Calculated properties

According to HSE06@PBE, a (001)-oriented surface of ordered Ge0.25Si0.75O2 (space group Immm) (thickness t = 9.1 Å) has a calculated energy gap of 4.09 eV.
According to HSE03, a neutral P vacancy in cristobalite-type BPO4 (space group I-4) (30-atom cell) has a calculated largest gap near E_F of 5.452 eV, a calculated E_gap (HOMO-LUMO) of 0.206 eV, a cell spin magnetic moment of 1 μ_B and a largest local spin magnetic moment μ_spin of 0.209 μ_B.
At the PBE level, the (0001) surface of β-Sn3N4 (space group P63/m) (3.4 Å film) shows an E_vac − E_CBM of 4.82 eV.
At the PBE level, a Ru atom occupying a Co lattice site (RuCo) (next to 6 Co, 2 Ni and 4 Rh) in RhCo2Ni (space group Pmm2) (dopant: Ru, 6.25%) shows a mean density of states in a window of roughly ±0.4 eV centred on E_F of 1.180 states/eV per atom, a spin polarization near the Fermi level of -34.54 %, a cell spin magnetic moment of 37.82 μ_B and a largest local spin magnetic moment μ_spin of 1.909 μ_B.
According to PET-MAD-S 1.6 (machine-learned potential), HgZn3Te2Se2 (space group Cm) has an isotropic aggregate V_S of 1.842 km s⁻¹ and a Debye temperature derived from elastic moduli of 204.0 K.
At the PET-OMat-S (machine-learned potential) level, Co2PBr (space group P-6m2) shows a Hill-averaged shear modulus G_H of 27.63 GPa, an E_VRH of 76.34 GPa, a C11 of 182.8 GPa, a C12 of 71.16 GPa, a C13 of 63.87 GPa and a C33 of 204.0 GPa.
At the HSE06@PBE level, Al2Ga6Te3Se3S2 (space group Pm) shows a calculated energy gap of 1.57 eV.
At the r2SCAN level, a (010)-oriented surface of PtGe2 (space group Pnnm) (thickness t = 9.3 Å) shows a mean density of states in a window of roughly ±0.2 eV centred on E_F of 0.591 states/eV per atom.
At the HSE06@PBE level, a two-dimensional crystal of AlN shows an IP of 6.23 eV.
At the r2SCAN level, the (11-20) surface of LiSbO3 (space group R-3) (5.2 Å film) shows an average distance from each atom to its closest neighbor of 1.936 Å, a slab thickness d between the centres of the outermost atoms of 4.594 Å and a smallest interatomic separation of 1.861 Å.
According to LDA, a two-dimensional crystal of CuSiO3 (space group Pmma) (2L) (remark: not the ground state) has a largest local spin magnetic moment μ_spin of 0.000 μ_B.
According to PBE, LaYTa2O8 (space group P2) has a mixing energy relative to YTaO4 and LaTaO4 in the P2/c structure of 13.23 meV/atom.
At the r²SCAN+D3(BJ) level, BeBrCl (space group Ima2) shows a mixing energy relative to BeBr2 and BeCl2 in the Ibam structure of 2.451 meV/atom.
At the PBEsol level, RuRh (space group P4/mmm) (remark: doubtful) shows a ΔH_mix from the Fm-3m end members Ru and Rh of -6.499 meV/atom.
According to optB88-vdW, NbW3S4Te4 (space group Pm) has a volume per atom of 23.1 Å^3/atom.
At the PBEsol level, In2GaPAs2 (space group Cm) shows a lowest q = 0 optical phonon frequency ν_opt (minus sign if imaginary) of 56.12 cm^-1.
According to WC, a neutral V interstitial in VNiSi (space group F-43m) (24-atom cell, from the pure elements) (remark: doubtful: it includes the strain energy of another functional's geometry) has a defect formation enthalpy ΔH_f of 0.00 eV.
At the PBE level, the (110) surface of HfZrZn2 (space group P4mm) (6.5 Å film) shows an average distance from each atom to its closest neighbor of 2.781 Å, a slab thickness d between the centres of the outermost atoms of 4.331 Å and a smallest interatomic separation of 2.647 Å.
At the WC level, ordered MgTe0.5S0.5 (space group P4/mmm) shows a calculated energy gap of 1.00 eV.
At the PBE level, wurtzite CdS (space group P63mc) (under -0.8% of biaxial strain in the (0001) plane) shows an a-axis lattice constant of 4.167 Å and a c-axis lattice parameter of 6.883 Å. In experiments on unstrained CdS (P63mc), a = 4.136, c = 6.714 Å.
According to PET-OMAD-S (machine-learned potential), Au2AgSn (space group P-6m2) has a lowest q = 0 optical phonon frequency ν_opt (minus sign if imaginary) of 78.38 cm^-1.
According to SevenNet-0 (machine-learned potential), ZnGeO3 ilmenite has a volume per atom of 10.4 Å^3/atom.
According to PBE, Hf3SnSe3S5 (space group Cm) (remark: doubtful: it includes the strain energy of another functional's geometry) has a mixing energy relative to Sn4Se3S5 and Hf4Se3S5 in the Cm structure of 53.32 meV/atom.
At the HSE06@PBE level, a (001)-oriented surface of anatase-type ZrO2 (space group I41/amd) (thickness t = 8.1 Å) shows an IP of 7.16 eV.
At the PBEsol level, TiGeSi (space group Fdd2) shows an a-axis lattice constant of 4.876 Å, a b-axis length of 8.616 Å and a c-axis lattice parameter of 8.356 Å.
According to HSE06, a (11-20)-oriented surface of ordered Sc0.5Ga0.5N (space group P3m1) (thickness t = 8.5 Å) has an E_vac − E_CBM of 2.18 eV.
At the PBE level, a neutral vacant O site (VO) in a sheet of SnO (supercell size: 36 atoms, chemical potential limit: O-rich) shows a defect formation enthalpy ΔH_f of 3.95 eV.
At the PBEsol+D3 level, a (010)-oriented surface of Ga3AlP2As2 (space group Cm) (thickness t = 4.0 Å) shows an E_vac − E_CBM of 3.61 eV.
According to PBEsol, beta-AlGaO3 has a highest zone-center phonon frequency of the computed cell of 780.0 cm^-1 and a mixing energy relative to Ga2O3 and Al2O3 in the C2/m structure of 22.95 meV/atom.
According to PBE, a neutral O interstitial in HfSn3C4 (space group P-43m) (32-atom cell) has a calculated largest gap near E_F of 1.288 eV and a calculated E_gap (HOMO-LUMO) of 1.288 eV.
At the PBE level, In5GaAs6 (space group Cm) shows a Hill-averaged shear modulus G_H of 26.60 GPa, an E_VRH of 67.83 GPa, a Voigt-Reuss-Hill Poisson ratio ν_VRH of 0.275, an empirical-model Hv of 4.017 GPa, a longitudinal sound speed in the polycrystalline material of 4.024 km s⁻¹ and an isotropic aggregate V_S of 2.242 km s⁻¹.
At the HSE06 level, a (11-20)-oriented surface of GaBP2 (space group P3m1) (thickness t = 3.5 Å) shows a calculated energy gap of 1.99 eV.